Simulation summary

When GdSc2ZnN (P4/mmm) is calculated with HISS, the bulk modulus K is 104 GPa.
We ran PET-OMat-S (machine-learned potential) on Ni4CuAl3 (P4/mmm) and found that its bulk modulus K is 163 GPa.
When SnSe (P63mc) is calculated with r2SCAN+rVV10, the bulk modulus K is 29 GPa. In experiments on SnSe (alpha-SnSe, GeS type, orthorhombic Pnma), the bulk modulus is 31.1 GPa (synchrotron powder XRD in DAC).
We ran r2SCAN+rVV10 on Mo2Ta2S5Te3 (P3m1) and found that its bulk modulus K is 49 GPa.
We ran MACE-MPA-0 (machine-learned potential) on RhCo3Ni2Cu6 (I4/mmm) and found that its bulk modulus K is 161 GPa.
When Hg4SSe2Te (P-4m2) is calculated with PBEsol, the bulk modulus K is 51 GPa.
When Cd2Hg2SeTe3 (Amm2) is calculated with MACE-MPA-0 (machine-learned potential), the bulk modulus K is 35 GPa.
We ran PET-MAD-S 1.6 (machine-learned potential) on RbVN2 (Fd-3m) (at the lattice parameters of CsVN2) and found that its bulk modulus K is 99 GPa.